Ta3S2 [Aem2], (100) in-plane biaxial strain of -3% by CHGNet 0.3.0 (machine-learned potential) => mean atomic volume 18 Å³/atom [measured: unstrained Ta3S2 (Aem2): volume = 18.05 Å³/atom (diffraction)]